* (11-20) Cd2SSe surface (P3m1), 4.2 Å thick: HSE06@PBE theoretical VBM–CBM gap 3.1 eV
* (0001) Sc2O3 surface (R-3c), 9.4 Å thick: PBEsol IP 8.1 eV
* ThCr2Si2-type BaZn2P2: PBEsol DOS within ~0.4 eV of EF 0.092 states/eV per atom
* HfWO4 (P21/c), (001) surface, 5.1 Å film: LDA EA 3.8 eV
* CoSO (P3m1), point defect Vac_{S}⁰, calculated in a cell of 27 atoms: PBEsol net magnetic moment of the simulation cell (spin only) 4.066 μ_B, largest on-site spin moment 0.698 μ_B
* ScAlO3 (R32): PBE V/N 10 Å³ per atom; vs measured: ScAlO3 (Pnma): volume = 9.30 Å³/atom (293 K, diffraction)
* Na3AgIn2 (Fd-3m): PBEsol (remark: doubtful) DOS within ~0.4 eV of EF 0.337 states/eV per atom
* (1 1 0) B1 MgO surface, 6.0 Å thick: PBE EA 2.8 eV; vs measured: MgO (rocksalt, Fm-3m): electron affinity = 0.85 eV (300 K)
* (0 1 0) Y3AlO6 surface (Cm), 6.9 Å thick: PBEsol IP 4.9 eV
* (11-20) 2H-GaP surface, 3.8 Å thick: HSE06@PBE EA 3.5 eV; vs measured: GaP (F-43m): electron affinity = 4 eV (300 K)
* (0 1 0) Al3NPAs surface (Imm2), 7.4 Å thick: LAK (remark: doubtful: it includes the strain energy of another functional's geometry) surface energy γ 0.8 J/m^2
* SnSi2CGe2 (P3m1): PBEsol+D3(BJ) (remark: doubtful: it includes the strain energy of another functional's geometry) ΔHf 0.3 eV per atom